DFT results

* hexagonal InGaO3 in P63/mmc: DFT-HSE06 calculated minimum vertical gap between the valence and conduction bands 3.49 eV, calculated E_g^SOC 3.26 eV; vs experiment: InGaO3 (β-Ga2O3 type, C2/m): band gap 3.3 eV (approximate)
* CaAlSnN3 in Pmn21: DFT-HSE06 calculated minimum vertical gap between the valence and conduction bands 2.85 eV, mass per unit volume 4.49 g/cc
* trigonal MgWN2 in P31: DFT-HSE06 calculated minimum vertical gap between the valence and conduction bands 2.03 eV
* orthorhombic LiMnO4 in Cmcm: DFT-HSE06 calculated minimum vertical gap between the valence and conduction bands 2.70 eV
* NbO(PO4) in P212121: DFT-HSE06 calculated minimum vertical gap between the valence and conduction bands 4.10 eV, calculated E_g^SOC 4.07 eV
* monoclinic ZnGeO3 in C2/c: DFT-HSE06 calculated minimum vertical gap between the valence and conduction bands 4.44 eV, mass per unit volume 5.08 g/cc, formation energy with respect to competing phases 40 meV per atom
* tetragonal KLiBaGeO4 in I-4: DFT-HSE06 calculated minimum vertical gap between the valence and conduction bands 5.81 eV, mass per unit volume 4.50 g/cc, formation energy with respect to competing phases 54 meV per atom
* chalcopyrite CuAlS2: r2SCANh calculated minimum vertical gap between the valence and conduction bands 3.01 eV, mass per unit volume 3.49 g/cc; vs experiment: band gap 3.49 eV (300 K, optical), density 3.47 g/cm³ (chalcopyrite)
* orthorhombic Ta3Fe4AlSb2 in Imm2: DFT-HSE06 calculated minimum vertical gap between the valence and conduction bands 1.15 eV, calculated E_g^SOC 1.10 eV
* Sr10(O2)(PO4)6 in P-6: DFT-HSE06 calculated minimum vertical gap between the valence and conduction bands 4.22 eV, calculated E_g^SOC 4.19 eV
* Ruddlesden–Popper SrNd2Al2O7: DFT-HSE06 (remark: 4f levels left out) calculated minimum vertical gap between the valence and conduction bands 5.18 eV, calculated E_g^SOC 4.81 eV
* Ge17Se2 in P-3m1: DFT-HSE06 calculated minimum vertical gap between the valence and conduction bands 0.78 eV
* monoclinic In3P3Se4S8 in C2: HSE06+D3 calculated minimum vertical gap between the valence and conduction bands 3.22 eV
* orthorhombic LiBa4BiTe3 in Pbcm: DFT-HSE06 calculated minimum vertical gap between the valence and conduction bands 1.64 eV, calculated E_g^SOC 1.18 eV
* Cs3Y2I9 in P63/mmc: DFT-HSE06 calculated minimum vertical gap between the valence and conduction bands 3.60 eV
* tetragonal Cs2In2SiSe6 in I4/mcm: DFT-HSE06 calculated minimum vertical gap between the valence and conduction bands 3.23 eV, calculated E_g^SOC 3.14 eV, mass per unit volume 4.13 g/cc, formation energy with respect to competing phases -13 meV per atom
* trigonal Ag25Bi3O18 in P-3: DFT-HSE06 calculated minimum vertical gap between the valence and conduction bands 1.17 eV, calculated E_g^SOC 1.09 eV
* monoclinic NbOCl2 in C2: DFT-HSE06 calculated minimum vertical gap between the valence and conduction bands 1.96 eV, calculated E_g^SOC 1.87 eV
* monoclinic Ag2CdSiS4 in Pc: DFT-HSE06 calculated minimum vertical gap between the valence and conduction bands 2.63 eV, calculated E_g^SOC 2.55 eV; vs experiment: Ag2CdSiS4 (Pmn21): band gap 2.56 eV (powder, diffuse reflectance)
* trigonal Ca5Cd4O8(OH)F in P-3m1: HSE06+D3 calculated minimum vertical gap between the valence and conduction bands 3.66 eV, calculated E_g^SOC 3.66 eV, mass per unit volume 5.38 g/cc, formation energy with respect to competing phases 22 meV per atom
* tetragonal Ba3SnO5 in P4/mmm: BEEF-vdW calculated minimum vertical gap between the valence and conduction bands 2.31 eV
* trigonal Na4Mg2Sn6B9N9Se16 in P3m1: DFT-HSE06 calculated minimum vertical gap between the valence and conduction bands 0.57 eV
* monoclinic KSr(NH)(NH2) in P21/m: vdW-DF3-opt2 calculated minimum vertical gap between the valence and conduction bands 1.26 eV
* tetragonal GeSi2P4 in I4/m: DFT-HSE06 calculated minimum vertical gap between the valence and conduction bands 1.79 eV
* Hg10Zn6BeTcO18 in P1: HSEsol calculated minimum vertical gap between the valence and conduction bands 2.31 eV, mass per unit volume 8.24 g/cc, formation energy with respect to competing phases 207 meV per atom
* Ce2ZrO6 in Ccce: DFT-HSE06 calculated minimum vertical gap between the valence and conduction bands 3.69 eV
* triclinic Gd8Y4Al17Si3O45N3 in P1: DFT-HSE06 calculated minimum vertical gap between the valence and conduction bands 4.12 eV, calculated E_g^SOC 4.11 eV
* orthorhombic AlNbBr8 in Cmcm: DFT-HSE06 calculated minimum vertical gap between the valence and conduction bands 2.47 eV, calculated E_g^SOC 2.40 eV
* R-Nb2O5 in C2/m: DFT-HSE06 calculated minimum vertical gap between the valence and conduction bands 4.44 eV, calculated E_g^SOC 3.72 eV; vs experiment: Nb2O5 (orthorhombic, Pbam): band gap 3.5 eV; Nb2O5 (phase not stated): band gap 3.4 eV (n-type)
* triclinic Ag11Hg6Ge6SbS24 in P1: r2SCANh calculated minimum vertical gap between the valence and conduction bands 1.36 eV, mass per unit volume 5.50 g/cc
* rhombohedral InAlO3 in R3c: DFT-HSE06 calculated minimum vertical gap between the valence and conduction bands 4.12 eV
* monoclinic Cu2CdZrO4 in P2/c: DFT-HSE06 calculated minimum vertical gap between the valence and conduction bands 3.14 eV, calculated E_g^SOC 2.78 eV